DFT results

Crystal; Space group; Case; Method; Remark; Result; measured
CuInO8W2; P2; N dopant on an O site (N_O) (site 3 of 4), sublattice concentration 1/16; HLE17; -; "computed largest E_g near the Fermi energy 1.244 eV; computed energy gap between occupied and unoccupied states 0.000 eV"; -
beta-Ga2O3; -; Se dopant on a Ga site (Se_Ga) (6-fold site), sublattice concentration 1/16; DFT-LDA; -; "computed largest E_g near the Fermi energy 2.139 eV; computed energy gap between occupied and unoccupied states 0.000 eV"; undoped Ga2O3 (beta (monoclinic), C2/m): band gap = 4.7 eV (XPS O 1s energy loss)
Al3As2BP2; Pmm2; Cd dopant on an Al site (Cd_Al) (next to 4 As), sublattice concentration 1/12; HSE; -; "computed largest E_g near the Fermi energy 1.132 eV; computed energy gap between occupied and unoccupied states 0.000 eV"; -
Cu6Se8SnW; I-4m2; Zn dopant on a Cu site (Zn_Cu), sublattice concentration 1/12; B1WC; doubtful: a missing or small moment may come from starting with too little spin, or none; "computed largest E_g near the Fermi energy 0.526 eV; computed energy gap between occupied and unoccupied states 0.000 eV; total spin magnetic moment of the cell 0.000 Bohr magnetons; maximum site-projected spin moment 0.000 Bohr magnetons"; -
Pb4SSeTe2; R-3m; neutral Se vacancy, 32-atom cell; B1WC; -; "computed largest E_g near the Fermi energy 0.408 eV; computed energy gap between occupied and unoccupied states 0.408 eV"; -
Br4I2K2Ti; C2/m; Sc dopant on a Ti site (Sc_Ti), sublattice concentration 1/4; HSE; -; "computed largest E_g near the Fermi energy 2.422 eV; computed energy gap between occupied and unoccupied states 0.000 eV"; -
CuGeLa3S7; P63; Ag dopant on a Cu site (Ag_Cu), sublattice concentration 1/4; HSE; -; "computed largest E_g near the Fermi energy 2.731 eV; computed energy gap between occupied and unoccupied states 2.731 eV"; undoped CuGeLa3S7 (hexagonal, P63): band gap = 2.57 eV (approximate value)
hexagonal delafossite CuO2Sc; -; -; PBEsol+U+SOC; -; "computed largest E_g near the Fermi energy 2.736 eV; computed energy gap between occupied and unoccupied states 2.736 eV"; CuO2Sc (phase not stated): optical gap = 3.3 eV